ZnAl6SnN8 (Pm) / SevenNet-l3i5 (machine-learned potential) (remark: without LO-TO splitting) / ω_max(Γ): 754 1/cm
trigonal AlYO3 (P3m1, #156), +1% equibiaxial strain in (0001) / DFT (PBEsol) / static dielectric constant: 14.4; vs expt.: unstrained AlYO3 (Pnma): static permittivity = 16 (298 K)
bcc Ta / RPBE / mean atomic volume: 18.7 Å3/atom; vs expt.: volume = 18.01 Å³/atom (diffraction)
CoTi2 (Fm-3m) / DFT (PBEsol) / mean atomic volume: 15.6 Å3/atom; vs expt.: CoTi2 (Fd-3m): volume = 12.70 Å³/atom (diffraction)
tetragonal ordered ZnS0.5Te0.5 (P-4m2, #115), -3% equibiaxial strain in (001) / DFT (PBE) / mean atomic volume: 23.9 Å3/atom
orthorhombic K2Zn3P2Br2 (Ima2, #46), +3% [001]/[100] shear strain / RPBE / hole effective mass (harmonic mean over directions): 1.184 m₀
cubic BaZrO3 (Pm-3m), -0.75% biaxial strain in the (001) plane / DFT (PBEsol) / calculated smallest direct gap: 3.302 eV; vs expt.: unstrained BaZrO3 (cubic perovskite, Pm-3m): smallest direct gap = 5.3 eV (Gamma-Gamma)
monoclinic ordered HfNiGe0.5Si1.5 (Pm, #6) / DFT (PBE) / unit-cell parameter a: 5.527 angstrom / cell parameter along the b axis: 3.699 angstrom / c-axis length: 6.427 angstrom / density: 7.978 g/cm³ / average nearest-neighbor distance ⟨d_NN⟩: 2.432 angstrom / interaxial angle β in the conventional cell: 90.01 °
orthorhombic MnCo2Ni (Pmma, #51), under uniaxial strain of +2% in the [010] direction, other dimensions fixed / MEAM (force field) / energy relative to the unstrained structure: 3.574 meV per atom / uniaxial stress σ (positive in tension): 5.030 GPa
zinc-blende CdSe (F-43m, #216), under an applied pressure of 8 GPa / GW (G0W0 from PBE) / calculated E_g: 1.58 eV; vs expt.: CdSe (zincblende, F-43m) at ambient pressure: band gap = 1.7 eV (300 K)
rhombohedral ordered Ge1.5Si1.5N4 (R3, #146) / DFT (PBE) / electron band mass: 0.34 m₀
Gd2Sn2O7 (Fd-3m), -1.5% biaxial strain in the (001) plane / rigid-ion Morse (force field) / mean atomic volume: 13.1 Å3/atom
HfIr3Rh3As4 (Amm2) / DFT (PBE) / unit-cell parameter a: 3.738 angstrom / cell parameter along the b axis: 7.314 angstrom / c-axis length: 12.81 angstrom / density: 12.93 g/cm³ / average nearest-neighbor distance ⟨d_NN⟩: 2.479 angstrom / min. Ir–1NN distance: 2.389 angstrom
cubic ordered Mg2Sn0.5Si0.5O4 (F-43m, #216), -0.8% equibiaxial strain in (001) / DFT (PBEsol) / density: 4.271 g/cm³ / average nearest-neighbor distance ⟨d_NN⟩: 1.869 angstrom / min. Si–1NN distance: 1.695 angstrom / first-shell Si bond distance (max.): 1.695 angstrom / out-of-plane strain ε_⊥ for the (001) orientation: 0.777 %
orthorhombic PtCu2Al3 (Fmm2, #42), under an applied pressure of 4.5 GPa / EAM (force field) / mean atomic volume: 14.1 Å3/atom
tetragonal HgSnS2 (P4mm, #99) / HSE03 / calculated E_g: 0.00 eV
rock-salt SnAs / optB86b-vdW / K_0: 69 GPa
ZnTe, +1.2% equibiaxial strain in (001) / DFT (PBE) / calculated smallest direct gap: 0.963 eV; vs expt.: unstrained ZnTe (F-43m): band gap = 2.26 eV
orthorhombic BeBrCl (Ima2, #46) / PBE+D3(BJ) / lowest optical-branch frequency at the BZ center (negative for an imaginary mode): 50.44 1/cm / direction-averaged optical dielectric constant: 2.862 / direction-averaged n(0): 1.692
rhombohedral TaWMoN3 (R3, #146), +3% equibiaxial strain in (0001) / DFT (PBEsol) / mean atomic volume: 10.7 Å3/atom
Sr2WO4 (I4/mmm), at 6 GPa / r2SCAN+rVV10 / DOS within ~0.2 eV of E_F: 0.285 states/eV per atom
cubic Laves phase ScAl2 / DFT (PBEsol) / unit-cell parameter a: 7.530 angstrom / density: 3.077 g/cm³ / average nearest-neighbor distance ⟨d_NN⟩: 2.816 angstrom / min. Sc–1NN distance: 3.122 angstrom / first-shell Sc bond distance (max.): 3.261 angstrom; vs expt.: a = 7.579 Å (MgCu2 type), density = 3.017 g/cm³ (X-ray density)
K2AuAlI6 (P4/mmm), at 4 GPa / DFT (PBE) / relative volume variation: -12.85 %
rhombohedral CrMoCN (R3m, #160) / DFT (PBE) / formation energy per atom: -0.12 eV atom⁻¹
marcasite-type RuAs2 / DFT (PBE) / unit-cell parameter a: 5.483 angstrom / cell parameter along the b axis: 6.239 angstrom / c-axis length: 3.010 angstrom / density: 8.093 g/cm³ / average nearest-neighbor distance ⟨d_NN⟩: 2.465 angstrom; vs expt.: a = 5.428, b = 6.183, c = 2.969 Å (diffraction, on the paper's own axes), density = 8.25 g/cm³ (marcasite, from X-ray cell)
tetragonal Ti3C2F (P-4m2, #115), +3.38% [100]/[001] shear strain / DFT (r2SCAN) / DOS within ~0.2 eV of E_F: 0.741 states/eV per atom / energy relative to the unstrained structure: 2.089 meV per atom / shear stress τ: 1.613 GPa
orthorhombic CrCoB2 (Amm2, #38) / WC / DOS within ~0.2 eV of E_F: 0.817 states/eV per atom / mean Fermi speed: 2.112 10⁵ m/s
monoclinic CdN4 (C2/m, #12) / HSEsol / calculated E_g: 0.00 eV
NaMoS3 (Pm-3m), at 6 GPa / RPBE+SOC / calculated E_g: 0.00 eV
Cs2Se (P63/mmc), at 1 GPa / DFT (LDA) / calculated smallest direct gap: 2.298 eV
ZnO, -0.8% [1-100] uniaxial strain / PBE+U / energy relative to the unstrained structure: 0.391 meV per atom / uniaxial stress σ (positive in tension): -1.067 GPa
trigonal ordered Hg0.5Zn0.5S0.75Se0.25 (P3m1, #156) / Stillinger-Weber (force field) / second-order elastic constant C44: 27.07 GPa / Hill-averaged Poisson ratio: 0.329 / aggregate compressional wave velocity V_P: 4.258 km s⁻¹ / isotropic aggregate V_S: 2.151 km s⁻¹ / Θ_D (elastic): 251.5 K